At the DFT (LDA) level, a (001)-oriented film of intermetallic Mg2Zn (about 10 Å thick ({0001} on the underlying hexagonal axes), with In for the outermost Mg) shows a work function Φ of 4.26 eV. According to DFT (r2SCAN), Cu substituting for Pt in PtO [P42/mmc] (1 in 16) has an energy of substitution of -1.35 eV. According to DFT-PBEsol, the (100) surface of La2Sb [I4/mmm] (4.7 Å film) has a calculated band gap of 0.00 eV. In the lab, bulk La2Sb (I4/mmm) shows a band gap of 0 eV (a metal, no gap). At the HSE06@PBE level, Li3PS2Se2 [Fmm2] (remark: doubtful: the step to a band edge, which was taken from another method's bands, may not hold here) shows a calculated band gap of 3.27 eV. At the DFT-PBE level, the indium aluminum nitride InAl5N6 [Cm, monoclinic] shows a volume per atom of 11.5 Å^3/atom. At the DFT-PBE level, ilmenite-type MnNiO3 (0001) (13.7 Å film) (remark: not the ground state; doubtful) shows an avg. NN distance rNN of 1.911 Å, a z_max − z_min of the slab's atomic positions of 12.09 Å and a minimum atomic pair distance r_min of 1.842 Å. According to DFT-PBEsol, sodium at the hafnium position (NaHf) in HfZrCN [R3m, rhombohedral] (1 in 7) has an average DOS within approximately ±0.4 eV of the Fermi level of 0.189 states/eV per atom. According to DFT (LDA), Si3Ge2C7 [Cm, monoclinic] (remark: doubtful: it includes the strain energy of another functional's geometry) has a formation enthalpy of 0.60 eV per atom. According to DFT (LDA), Ge substituting for Al (site 2 of 3) in In2Ga3Al3N8 [Pm] (1 in 6) has a calculated largest gap near EF of 1.194 eV and a calculated electronic gap between occupied and empty levels of 0.000 eV. At the DFT (LDA) level, the (11-20) surface of Co2NiSi6 [P-3m1] (3.8 Å film) shows a surface energy per unit area of 1.88 J/m^2. At the DFT-PBEsol level, the (11-20) facet of indium gallium antimonide In2GaSb3 [P3m1, trigonal] (6.8 Å film) shows an avg. NN distance rNN of 2.735 Å, a z_max − z_min of the slab's atomic positions of 5.198 Å and a minimum atomic pair distance r_min of 2.628 Å. According to SevenNet-0 (machine-learned potential), a neutral Si interstitial in GeSi5 [Imm2] (30-atom cell, Si-rich) has a ΔEf of 2.33 eV. At the DFT-PBE level, rock-salt HfN (110) (4.8 Å film) shows an average DOS within approximately ±0.2 eV of the Fermi level of 0.636 states/eV per atom. According to DFT-PBEsol, indium at the silicon position (InSi) in GeSiO4 [P21/c, monoclinic] (16.7% In) has a cell length a of 5.214 Å, a b-axis lattice constant of 4.372 Å, a lattice parameter c of 5.221 Å, a ⟨d⟩ from the doped site to its 6 NNs of 2.066 Å and a relative change in volume per atom of 5.063 %. According to DFT-PBEsol, silicon at the aluminum position (SiAl) in aluminum arsenide AlAs (1 in 16) (remark: doubtful) has a total spin moment ms of the cell of 0.058 μB and a largest on-site spin moment of 0.006 μB. According to DFT (LDA), the tin platinum sulfide SnPtS4 [P2/m, monoclinic] has a directionally averaged hole effective mass (harmonic mean) of 0.455 m_0, a Voigt–Reuss–Hill shear modulus of 35.13 GPa, a Young's modulus E in the Hill approximation of 86.67 GPa and a Poisson's ratio (Voigt–Reuss–Hill average) of 0.234.